We ran r2SCAN on a neutral vacancy on the Rb sublattice (8-fold site) in rubidium arsenide (Rb2As3) (space group Fmmm) (30-atom cell, Rb-rich) and found that its defect formation energy is 2.02 eV.

We ran r2SCAN on Cu substituting for Ru in YRu4P2 (space group P42/mnm) (1 in 16) and found that its unit-cell parameter a is 7.433 Å, its length of lattice vector c is 3.754 Å, its avg. dopant–NN distance (9 neighbors) is 2.590 Å and its lattice volume change on a per-atom basis is -0.421 %.

We ran BEEF-vdW on full-Heusler Co2FeSi and found that its DOS within ~0.4 eV of EF is 1.054 states/eV per atom, its spin polarization near EF is -66.77 % and its maximum local spin moment is 2.790 μB. Experimentally, it has an ordered moment of 2.6 μB (L2_1 full Heusler, for Fe, 300 K, XMCD at L2).

We ran r2SCAN on neutral As on the Ta site in barium tantalum arsenide (Ba2TaAs3) (space group Cmcm) (24-atom cell) and found that its average outward displacement of the defect's nearest neighbors is 0.204 Å and its displacement d_max of the most displaced host atom is 0.311 Å.

When the (110) surface of CrGeO4 (space group I41md) (4.4 Å film) is calculated with r2SCAN+rVV10 (remark: doubtful: it includes the strain energy of another functional's geometry), the surface energy σ is 1.51 J m⁻².

We ran revTPSS on SiO2 (space group R32) and found that its cell volume per atom is 16.3 Å³/atom. In the lab, SiO2 (P3221) shows a volume of 12.56 Å³/atom (298 K, diffraction).

When the (10-10) surface of SrMgAu2Ga2 (space group P-3m1) (3.9 Å film) is calculated with HSE06, the work function Φ is 3.72 eV.

When a Re dopant on a W site (next to 8 Al and 4 Cu) in intermetallic W4CoCuAl10 (space group P4/mmm) (25% Re) is calculated with r2SCAN, the DOS within ~0.4 eV of EF is 0.292 states/eV per atom, the spin polarization near EF is -16.68 %, the net spin magnetic moment per cell is 2.369 μB and the maximum local spin moment is 1.622 μB.

When a neutral native P interstitial in Al6BP7 (space group R3m) (42-atom cell) is calculated with PBEsol (remark: doubtful), the net spin magnetic moment per cell is 0.125 μB and the maximum local spin moment is 0.031 μB.

When a neutral vacancy on the Sn sublattice (site 2 of 3) in intermetallic La2Ir3PtSn4 (space group P-4m2) (30-atom cell) is calculated with r2SCAN, the DOS within ~0.4 eV of EF is 0.669 states/eV per atom.

We ran HISS on Sc3Se2S (space group Immm) and found that its DOS within ~0.2 eV of EF is 0.380 states/eV per atom.

When a neutral Xe interstitial in La5Pb3Se (space group P63/mcm) (36-atom cell) is calculated with r2SCAN, the DOS within ~0.4 eV of EF is 0.664 states/eV per atom.

We ran HISS on intermetallic CaYPt4Sn2 (space group P-6m2) and found that its calculated VBM–CBM gap is 0.00 eV.

When MgGa2SiN4 (space group I-42m) is calculated with r2SCAN, the unit-cell parameter a is 4.538 Å and the length of lattice vector c is 8.505 Å.

When the (110) surface of HgSnBi2 (space group Fm-3m) (5.4 Å film) is calculated with r2SCAN (remark: doubtful), the DOS within ~0.2 eV of EF is 0.322 states/eV per atom.

We ran SG4 on intermetallic Ag8Ga(110) (space group I4/mmm) (12.1 Å film) and found that its work function Φ is 4.10 eV.